TM predicts that LuZn$_{2}$In (Fm$\bar{3}$m, cubic) has a theoretical band gap of 0.0 eV.

SevenNet-l3i5 (machine-learned potential) gives KInI$_{2}$ (R3m, rhombohedral) a highest zone-centre vibration of the computed cell of 110.1 cm⁻¹.

vdW-DF-cx predicts that CdZnSSe (P3m1) has a volume of 24 Å³ per atom.

vdW-DF predicts that Na$_{2}$AuCuTe$_{2}$ (P$\bar{6}$m2, hexagonal) has a theoretical band gap of 0.0 eV.

r²SCAN gives Sr3AlO (Pm-3m) a bulk modulus of 43 GPa.

When ZnTe (P63mc) is measured, the band gap is 2.3 eV (nanostructure, micro-photoluminescence of single nanowires at room temperature). r2SCAN0 gives hexagonal zinc telluride (P6$_{3}$mc, hexagonal) (uniaxial strain ε = +0.75% along [11$\bar{2}$0]) a theoretical band gap of 3.2 eV.

PET-OMAD-S (machine-learned potential) predicts that In3Al2NP4 (R3m) has an elastic constant C44 of 26.54 GPa, a Poisson's ratio (Hill average) of 0.314, a Vickers hardness (empirical estimate) of 5.060 GPa, a longitudinal speed of sound in a polycrystal of 5.417 km/s, a transverse speed of sound in a polycrystal of 2.823 km/s and an elastic Debye temperature of 339.9 K.

rVV10 gives TiPtS$_{2}$Se$_{2}$ (P$\bar{3}$m1, trigonal) (pressurized to 6 GPa) (remark: without LO-TO splitting) a top optical phonon of 341 cm⁻¹.

HSE12s predicts that SrZrTeO6 (P312) has a theoretical band gap of 4.9 eV.

HSE06 gives Ti$_{2}$NbRh$_{3}$ (P4/mmm, tetragonal) an energy of formation of -0.8 eV per atom.

r²SCAN predicts that IrPt$_{2}$Al$_{2}$ (P$\bar{3}$m1, trigonal) (pressurized to 20 GPa) has a volume of 14 Å³ per atom.

PBEsol gives Rb$_{5}$AuI$_{4}$ (I4/mmm, tetragonal) a lowest optical phonon at the zone centre (negative if imaginary) of 13.00 cm⁻¹, a mean electronic relative permittivity of 3.022, a long-wavelength refractive index (mean over directions) of 1.738 and a birefringence (extraordinary less ordinary index) of -0.005.

PBEsol predicts that Pb5S4Te (C2/m) has a lowest optical phonon at the zone centre (negative if imaginary) of 33.53 cm⁻¹.

CHGNet 0.3.0 (machine-learned potential) gives SrZnCdF$_{6}$ (P312, trigonal) (biaxial ε$_{∥}$ = +1%, (0001) plane) an energy relative to the unstrained cell of 0.640 meV/atom and a mean in-plane stress, positive in tension of 0.625 GPa.

r²SCAN predicts that Sr$_{4}$PtAu (P4/mmm, tetragonal) has a lowest optical phonon at the zone centre (negative if imaginary) of 37.59 cm⁻¹.

evGW@r2SCAN gives InCdF$_{3}$ (Pm$\bar{3}$m, cubic) (in the InZnF$_{3}$ lattice) a theoretical smallest direct gap of 5.662 eV.

When BaCu2O2 (I41/amd) is measured, the volume is 16.48 Å³/atom (diffraction). LDA predicts that BaCu2O2 (I41/amd) has a volume of 16 Å³ per atom.

PET-OMAD-S (machine-learned potential) gives Sn$_{2}$SiC$_{3}$ (Imm2, orthorhombic) an energy of formation of 0.5 eV per atom.

r²SCAN gives Cu3Zn2Al (Cmmm) (on the lattice of Au3Zn2Al) (remark: without LO-TO splitting) a top optical phonon of 194 cm⁻¹.

As measured, unstrained AuIn2 (Fm-3m) has a volume of 22.91 Å³/atom (diffraction). revTPSS predicts that blue gold (AuIn$_{2}$) (uniaxial strain ε = -0.75% along [110]) has a volume of 23 Å³ per atom.

MS-PBEl predicts that Cs$_{4}$Na$_{2}$Li$_{2}$TeSe$_{3}$ (Fmm2, orthorhombic) (pressurized to 1.5 GPa) has a theoretical band gap of 3.0 eV.

MS2 gives ZrPtSi$_{2}$ (R$\bar{3}$m, rhombohedral) a volume of 16 Å³ per atom.

AM05 predicts that GeAlGaO$_{4}$ (Cc, monoclinic) has a hole mass (harmonic mean over directions) of 2.063 m_e.

PBEsol gives MgZnZr$_{2}$Bi$_{2}$ (Imma, orthorhombic) a volume of 23 Å³ per atom.